Pt-Al compound Pt3Al [Pm-3m], lattice fixed to that of Pt3Ga | MACE-MPA-0 (machine-learned potential) | G_Hill: 79.95 GPa | VRH-averaged elastic modulus E: 213.2 GPa | elastic stiffness coefficient c11: 283.6 GPa | elastic stiffness coefficient c12: 177.8 GPa | elastic stiffness coefficient c44: 105.5 GPa | Poisson's ratio from the Hill-averaged bulk and shear moduli: 0.333
CoBi2SnO6 (cobalt bismuth tin oxide) [R3] | SevenNet-0 (machine-learned potential) | G_Hill: 28.65 GPa | VRH-averaged elastic modulus E: 77.12 GPa | elastic stiffness coefficient c11: 156.4 GPa | elastic stiffness coefficient c12: 100.1 GPa | elastic stiffness coefficient c13: 43.46 GPa | elastic stiffness coefficient c33: 103.8 GPa
Ru-Ga compound RuGa2 [Fddd] | MACE-MPA-0 (machine-learned potential) | G_Hill: 79.82 GPa | VRH-averaged elastic modulus E: 205.8 GPa | Poisson's ratio from the Hill-averaged bulk and shear moduli: 0.289 | longitudinal wave velocity of the polycrystalline aggregate: 5.397 km/s | isotropic aggregate V_S: 2.941 km/s | θ_D from elastic constants: 401.2 K [lab value: Debye temperature = 450 K (orthorhombic TiSi2 type, ceramic, from elastic constants, ultrasonic pulse echo)]
CdHgTe2 [P-4m2] | DFT-PBE | G_Hill: 13.30 GPa | VRH-averaged elastic modulus E: 35.42 GPa | elastic stiffness coefficient c11: 56.67 GPa | elastic stiffness coefficient c12: 19.00 GPa | elastic stiffness coefficient c13: 29.76 GPa | elastic stiffness coefficient c33: 45.44 GPa
rock-salt BaSe [Fm-3m] | DFT-r2SCAN | G_Hill: 23.11 GPa | VRH-averaged elastic modulus E: 57.78 GPa | elastic stiffness coefficient c11: 88.53 GPa | elastic stiffness coefficient c12: 13.49 GPa | elastic stiffness coefficient c44: 16.53 GPa
HfSiC2 [P3m1] | PET-OMat-S (machine-learned potential) | G_Hill: 52.41 GPa | VRH-averaged elastic modulus E: 141.9 GPa | elastic stiffness coefficient c11: 274.9 GPa | elastic stiffness coefficient c12: 95.89 GPa | elastic stiffness coefficient c13: 93.63 GPa | elastic stiffness coefficient c33: 346.4 GPa
In3GaP3Sb [Pmm2] | PET-OMat-S (machine-learned potential) | G_Hill: 27.67 GPa | VRH-averaged elastic modulus E: 70.66 GPa | Poisson's ratio from the Hill-averaged bulk and shear moduli: 0.277 | empirical-model Hv: 4.179 GPa | longitudinal wave velocity of the polycrystalline aggregate: 4.312 km/s | isotropic aggregate V_S: 2.396 km/s
trigonal Se | DFT-PBEsol (remark: doubtful: it relaxed to a cell whose proportions differ from the given one's by over 8%) | G_Hill: 19.73 GPa | VRH-averaged elastic modulus E: 48.27 GPa | elastic stiffness coefficient c11: 37.14 GPa | elastic stiffness coefficient c12: 10.35 GPa | elastic stiffness coefficient c13: 28.76 GPa [lab value: shear modulus = 9 GPa, Young's modulus = 23.4 GPa (hexagonal, isotropic average of single-crystal elastic constants, ultrasonics), C11 = 18.7 GPa (hexagonal, single crystal, 300 K), C12 = 7.3 GPa (trigonal, single crystal, 298 K), C13 = 25.2 GPa (trigonal, single crystal, 298 K)]
TiSiC2 [R3m] | SevenNet-l3i5 (machine-learned potential) | G_Hill: 60.61 GPa | VRH-averaged elastic modulus E: 161.3 GPa | elastic stiffness coefficient c11: 281.9 GPa | elastic stiffness coefficient c12: 102.9 GPa | elastic stiffness coefficient c13: 94.89 GPa | elastic stiffness coefficient c33: 280.3 GPa
ordered Cd0.5Zn0.5O [P3m1] | MACE-MPA-0 (machine-learned potential) | G_Hill: 25.48 GPa | VRH-averaged elastic modulus E: 70.78 GPa | elastic stiffness coefficient c11: 139.3 GPa | elastic stiffness coefficient c12: 83.25 GPa | elastic stiffness coefficient c13: 85.24 GPa | elastic stiffness coefficient c33: 178.7 GPa
ordered AlP0.5As0.5 [Pmn2_1] | PBE+D3(BJ) | G_Hill: 45.22 GPa | VRH-averaged elastic modulus E: 114.1 GPa
La2NiAlO6 [P4/mmm] | MACE-MPA-0 (machine-learned potential) | G_Hill: 101.8 GPa | VRH-averaged elastic modulus E: 257.5 GPa | elastic stiffness coefficient c11: 310.0 GPa | elastic stiffness coefficient c12: 121.6 GPa | elastic stiffness coefficient c13: 128.0 GPa | elastic stiffness coefficient c33: 270.4 GPa